First-principles data

1. Mg2YAs2 (P-3m1), (10-11) surface, 13.1 Å film: PBEsol surface energy 0.68 J/m2
2. L10 NiCo, (110) facet, 5.1 Å film: PBEsol net magnetic moment 1.30 μB/atom
3. In4GaAlSb6 (P3m1), neutral In vacancy (site 1 of 4), 36-atom cell: HSE06 calculated gap between filled and empty levels 0.000 eV
4. Pb₄MgSe₅ (C2/m, no. 12), (110) facet, 12.0 Å film: HSEsol electron affinity 3.38 eV
5. chalcopyrite SnCdP₂: MS1 calculated widest gap near the Fermi level 0.771 eV, calculated gap between filled and empty levels 0.771 eV; vs expt.: band gap = 1.17 eV
6. Sn₃Ag₁₂Mg (P4/mmm, no. 123), neutral Mg-on-Ag antisite defect (site 2 of 5), 32-atom cell: BLYP density of states within about 0.4 eV of the Fermi level 0.302 states/eV per atom
7. Pd₃PtMg₂ (Cmmm, no. 65), neutral Pd vacancy (next to 4 Mg, 4 Pd and 4 Pt), 36-atom cell: HSE06 density of states within about 0.4 eV of the Fermi level 0.311 states/eV per atom
8. NiP₂ (Pnnm, no. 58), Cu on the Ni site, 1 in 8: BLYP density of states within about 0.4 eV of the Fermi level 0.295 states/eV per atom